{"formula": "8H-silicon carbide", "case": "initially P63mc, polymorph 1", "xc": "HSEsol", "calculated smallest direct gap [eV]": 3.834, "measured": "SiC (cubic, F-43m): smallest direct gap 6.0 eV (300 K)"}
{"formula": "O'3-sodium nickel oxide", "sg": "No. 12", "xc": "r2SCAN", "volume [Å³ per atom]": 9.7, "measured": "volume 9.98 Å³/atom (diffraction)"}